{"compound": "beta-NaFeO2-type LiGaS2", "system": "at the r²SCAN equilibrium geometry", "method": "G0W0@r2SCAN", "theoretical energy gap [eV]": 4.92, "measured": "band gap 4.15 eV (orthorhombic Pna21, single crystal, optical absorption)"}